Calculated properties

GeSSe [P2/m]
functional: PBE+D3(BJ)
ρ_calc: 4.869 g/cm^3
⟨dNN⟩: 2.474 Å
unit cell dimension a: 5.881 Å
b: 3.507 Å
unit-cell edge length c: 6.074 Å
β (conventional cell): 90.59 °
expt.: GeSSe (β): density 3.6 g/cm³ (after shock compression)

H8Li3N4Tl [I-4]
functional: PBEsol
ρ_calc: 2.915 g/cm^3
⟨dNN⟩: 1.337 Å
unit cell dimension a: 5.018 Å
unit-cell edge length c: 13.09 Å
average of the 14 shortest interatomic distances from the Tl site: 2.931 Å

Ge2Ru2Y [I4/mmm]
functional: PBEsol
ρ_calc: 8.367 g/cm^3
⟨dNN⟩: 2.575 Å
unit cell dimension a: 4.205 Å
unit-cell edge length c: 9.795 Å
average of the 18 shortest interatomic distances from the Y site: 3.274 Å
expt.: a = 4.225, c = 9.837 Å (diffraction)

Hg5S4Se [Immm]
functional: PBE
ρ_calc: 9.032 g/cm^3
⟨dNN⟩: 2.760 Å
unit cell dimension a: 3.929 Å
b: 5.725 Å
unit-cell edge length c: 19.78 Å
average of the 6 shortest interatomic distances from the Hg site: 2.813 Å

CaCuO3Sn [P4mm]
functional: rev-vdW-DF2
ρ_calc: 5.008 g/cm^3
⟨dNN⟩: 2.098 Å
unit cell dimension a: 3.923 Å
unit-cell edge length c: 11.65 Å
average of the 4 shortest interatomic distances from the Cu site: 1.983 Å

Al3Ga2N6Y [Cm]
functional: PBE
ρ_calc: 4.484 g/cm^3
⟨dNN⟩: 1.931 Å
unit cell dimension a: 17.18 Å
b: 3.261 Å
unit-cell edge length c: 5.201 Å
β (conventional cell): 90.90 °

PtIr2NiSi4 [Pm]
functional: PBEsol
ρ_calc: 11.28 g/cm^3
⟨dNN⟩: 2.369 Å
unit cell dimension a: 5.327 Å
b: 3.484 Å
unit-cell edge length c: 5.951 Å
β (conventional cell): 90.11 °

HfS4Sn [Cmmm]
functional: PBE
ρ_calc: 5.025 g/cm^3
⟨dNN⟩: 2.525 Å
unit cell dimension a: 8.564 Å
b: 8.715 Å
unit-cell edge length c: 3.767 Å
average of the 3 shortest interatomic distances from the S site: 2.563 Å

O6Sn2TiZr [P4mm]
functional: PBE
ρ_calc: 5.473 g/cm^3
⟨dNN⟩: 2.008 Å
unit cell dimension a: 5.576 Å
unit-cell edge length c: 4.612 Å
shortest Sn–X distance (X any atom): 2.410 Å

L12 Pt3Zn [Pm-3m]
functional: PBEsol
ρ_calc: 18.61 g/cm^3
⟨dNN⟩: 2.738 Å
unit cell dimension a: 3.872 Å
average of the 12 shortest interatomic distances from the Zn site: 2.738 Å
expt.: a = 3.89 Å (L1_2, stable below about 800 C)

InSb6Sc3Y2 [Cm]
functional: PBE
ρ_calc: 5.752 g/cm^3
⟨dNN⟩: 2.991 Å
unit cell dimension a: 18.77 Å
b: 4.240 Å
unit-cell edge length c: 8.616 Å
β (conventional cell): 102.8 °

cubic double perovskite strontium chromium rhenium oxide, -1% biaxial strain in the (001) plane
functional: PBE
remark: doubtful
ρ_calc: 7.027 g/cm^3
⟨dNN⟩: 2.112 Å
shortest center-to-vertex distance in the Sr coordination polyhedron: 2.755 Å
distance from Sr to its farthest first-shell neighbor: 2.780 Å
strain perpendicular to the (001) plane: 0.781 %